Within r²SCAN+U, popovite (Cu5O2(AsO4)2) is found to have a lowest zone-center optical phonon frequency of 77 cm⁻¹.
the magnesium indium sulfide MgIn5S8 (space group No. 216) was studied in r2SCAN, where its shear modulus μ equals 17 GPa and its elastic modulus equals 48 GPa.
Within phonons alone in PBEsol, with the spins held in order, at 300 K, Fe5Ni2 (space group I4/mmm) is found to have a resistivity due to electron-phonon scattering at 300 K of 5.91 micro-ohm cm and an electron mean free path due to electron-phonon scattering at 300 K of 24.4 nm.
Nb4CN3 (space group Pm-3m) was studied in r2SCAN, where its enthalpy of formation equals -0.99 eV/atom.
Within Boltzmann equation in r²SCAN+U, the lutetium copper oxide Lu3CuO6 (space group No. 2) is found to have a κC/(κP + κC) at T = 300 K (r2SCAN+U phonon BTE) of 4.21 %, a mean relative phonon linewidth at 300 K (BTE, r2SCAN+U) of 2.70 % and a κl,avg at T = 300 K from r²SCAN+U of 7.66 W/m·K.
ZnAlAsS (space group No. 160) was studied in r2SCAN, where its shear modulus μ equals 40 GPa and its elastic modulus equals 102 GPa.
the calcium aluminum tantalum oxide Ca2AlTaO6 (space group No. 14) was studied in r²SCANh, where its calculated VBM–CBM gap equals 5.67 eV.
defect chalcopyrite ZnGa2Se4 (space group No. 82) was studied in r2SCAN, where its magnetization M equals 0.00 μ_B/atom.
the zirconium tin oxide ZrSnO4 (space group No. 65) was studied in Boltzmann equation in r²SCAN, where its Wigner coherence term as a fraction of the total lattice thermal conductivity at 300 K (r2SCAN, Boltzmann transport) equals 1.23 %, its lattice thermal conductivity anisotropy ratio κ_max/κ_min at 300 K (BTE, r2SCAN) equals 1.62, its lowest directional κL at 300 K (r2SCAN, phonon BTE) equals 24.24 W/m·K, its r2SCAN BTE mode-averaged phonon linewidth normalized by frequency at 300 K equals 1.27 % and its orientationally averaged κ_lat at 300 K from r2SCAN equals 29.76 W/m·K.
Within r²SCAN+rVV10, RbRhBi3 (space group P21/m) is found to have an Ep,mid/Ep,max of the three principal plasma energies of 0.77, a solar absorptivity of a planar surface of 54 %, a daylight transmittance at a film thickness of 10 nm of 33 %, a quasi-static Q_LSPR (−ε1/ε2) at 633 nm of 0.00, a R(633 nm) of 45 % and a reflectivity difference ΔR between polarisations at λ = 633 nm of 23 points.
CuHg2AlS4 (space group I-4) was studied in HSEsol, where its calculated VBM–CBM gap equals 1.38 eV.
Within r²SCAN+U, the calcium vanadium oxide CaV4O6 (space group No. 11) is found to have an enthalpy of formation of -2.54 eV/atom.
Within r2SCAN, intermetallic Y2Pd2Al (space group No. 15) is found to have a shear modulus μ of 32 GPa and an elastic modulus of 87 GPa.
the neodymium tin oxide Nd2Sn2O7 (space group No. 227) was studied in r²SCANh, where its theoretical density equals 7.14 g/cm³ and its energy above the convex hull of competing phases equals -124 meV atom⁻¹.
Li2CdSnS4 (space group Pmn21) was studied in r2SCAN, where its theoretical density equals 3.39 g/cm³, its energy above the convex hull of competing phases equals -11 meV atom⁻¹ and its E_coh equals 3.43 eV/atom.
intermetallic In2Ga(111) surface (space group No. 12) was studied in r²SCAN+rVV10 (remark: perhaps lowered by a distortion), where its surface energy σ equals 0.53 J m⁻².
Cu2B2Se3S (space group No. 5) was studied in r2SCAN, where its highest principal lattice thermal conductivity (LTC) at 300 K from an r2SCAN phonon BTE calculation equals 7.54 W/m·K.
YScO2(O2) (space group C2/m) was studied in HSE06, where its volume per atom equals 11.7 Å³/atom.
Within r²SCAN, with independent particles, Mn5B6 (space group Cmmm) is found to have an Im(ñ) of the film at 193 nm of 1.85, a film RI at 193 nm of 1.98 and an absorber thickness for OD = 3 at λ = 193 nm of 57 nm.
Na4GeO4 (space group No. 2) was studied in r2SCAN, where its r2SCAN phonon thermal conductivity in the a direction at 300 K from Boltzmann transport theory equals 3.36 W/m·K, its κ_lat,b (300 K, BTE, r2SCAN) equals 3.45 W/m·K, its c-axis κ_lat at 300 K from first-principles Boltzmann transport (r²SCAN) equals 3.47 W/m·K, its phonon MFP at 50% of cumulative κL at 300 K from the Boltzmann transport equation with r2SCAN equals 18.2 nm, its direction-averaged phonon thermal conductivity of the isotopically pure crystal at 300 K from the Boltzmann transport equation with r2SCAN equals 3.41 W/m·K and its 4ph scattering rate Γ_4ph normalised by the total rate for heat-carrying modes at 300 K (BTE with r2SCAN force constants) equals 8.0 %.
Within r2SCAN, the (01-12) surface plane of scandium zirconium oxide Sc3ZrO (space group No. 160) is found to have a surface energy σ of 1.44 J m⁻².
the cesium lanthanum copper selenide CsLa2CuSe4 (space group No. 63) was studied in HSE06, where its calculated minimum direct energy gap equals 1.95 eV, its theoretical density equals 5.36 g/cm³ and its energy above the convex hull of competing phases equals -18 meV atom⁻¹.
Within r2SCAN, anti-NiAs-type RhB is found to have a magnetization M of 0.00 μ_B/atom.
As measured, YRuO3 (Pnma) has an ordered moment of 0.33 μB (for Ru, 1.7 K, neutron powder diffraction). perovskite YRuO3 was studied in r2SCAN, where its largest site-resolved magnetic moment equals 0.58 μ_B, its magnetic polarization J equals 0.00 T and its lowest energy among non-FM spin configurations, referenced to FM equals -9 meV per magnetic atom.